Q: What does MACE-MPA-0 (machine-learned potential) give for La2CdSi (Pmmm) (remark: doubtful: it relaxed to a cell whose proportions differ from the given one's by over 8%; without LO-TO splitting)?
A: The maximum zone-center phonon frequency (no LO-TO splitting) is 187 1/cm.

Q: What does HSE give for intermetallic RuCu3Al4 (Cmmm, No. 65) (remark: without LO-TO splitting)?
A: The maximum zone-center phonon frequency (no LO-TO splitting) is 385 1/cm.

Q: What does r²SCAN give for intermetallic Zr2AgGa (P4/mmm, No. 123) (remark: without LO-TO splitting)?
A: The maximum zone-center phonon frequency (no LO-TO splitting) is 214 1/cm.

Task: estimate the SevenNet-l3i5+D3(BJ) (machine-learned potential) result for TlRb2PO4 (I-42m, No. 121) (remark: without LO-TO splitting).
Answer: maximum zone-center phonon frequency (no LO-TO splitting) 931 1/cm

Q: What does HSE give for SnB2TiSe6 (R-3, No. 148) (remark: without LO-TO splitting)?
A: The maximum zone-center phonon frequency (no LO-TO splitting) is 724 1/cm.

Task: estimate the SevenNet-0+D3(BJ) (machine-learned potential) result for LuAl2N3 (Imm2) (remark: without LO-TO splitting).
Answer: maximum zone-center phonon frequency (no LO-TO splitting) 701 1/cm

Task: estimate the GGA-PBEsol result for the barium magnesium oxide BaMgO2 (Pnma, No. 62) (remark: without LO-TO splitting).
Answer: maximum zone-center phonon frequency (no LO-TO splitting) 678 1/cm

Task: estimate the SevenNet-l3i5 (machine-learned potential) result for the nickel aluminum germanide NiAlGe (F-43m, No. 216) (+0.8% uniaxial strain along [110]) (remark: without LO-TO splitting).
Answer: maximum zone-center phonon frequency (no LO-TO splitting) 278 1/cm

Task: estimate the r²SCAN result for fergusonite lanthanum orthoniobate (-1.2% biaxial strain in the (001) plane) (remark: without LO-TO splitting).
Answer: maximum zone-center phonon frequency (no LO-TO splitting) 802 1/cm
As measured, LaNbO4 (C2/c) has a highest zone-centre phonon of 803 cm⁻¹ (at room temperature, by Raman spectroscopy, on a polycrystal).

Q: What does GGA-PBEsol give for the hafnium zirconium niobium nitride Hf2ZrNbN4 (P3m1, No. 156) (remark: without LO-TO splitting)?
A: The maximum zone-center phonon frequency (no LO-TO splitting) is 659 1/cm.

Task: estimate the r²SCAN result for BaGe2 (P-3m1) (on the lattice of BaSi2) (remark: without LO-TO splitting).
Answer: maximum zone-center phonon frequency (no LO-TO splitting) 250 1/cm

Task: estimate the GGA-PBEsol result for Zn2STe (P3m1, No. 156) (+2.4% biaxial strain in the (11-20) plane) (remark: without LO-TO splitting).
Answer: maximum zone-center phonon frequency (no LO-TO splitting) 309 1/cm